At the PET-OMAD-S (machine-learned potential) level, tetragonal Zr2TiN3 in No. 139 shows a volume per atom of 11.1 Å³/atom.
At the DFT (r2SCAN) level, orthorhombic GeSc2SeTe3 in No. 44 shows a calculated Eg of 0.52 eV.
According to HSE06@PBE, the (010) surface of RbTlTe in Pnma (7.7 Å film) has an ionization energy of 4.18 eV.
At the DFT-PBEsol level, a nanosheet of 2H-tantalum(IV) sulfide (4 layers thick) shows an electron work function of 6.00 eV. Measurements on TaS2 (P63/mmc) find a work function of 5.6 eV.
According to revPBE, orthorhombic YScB4 in No. 71 has an average DOS within approximately ±0.4 eV of the Fermi level of 0.312 states/eV per atom.
According to PBE+D3, the (11-20) surface of 1H-CaAlSi in P-6m2 (8.4 Å film) has an average DOS within approximately ±0.2 eV of the Fermi level of 0.513 states/eV per atom.
According to r2SCAN+D3(BJ), a sheet of InTe in R3m (1 layer) has an ionization energy of 5.72 eV.
At the PET-OMAD-S (machine-learned potential) level, GeBi2Te4 in R3m (remark: doubtful: it includes the strain energy of another functional's geometry) shows a formation energy of -0.17 eV atom⁻¹. When GeBi2Te4 (R-3m) is measured, the formation enthalpy is -114 kJ/mol.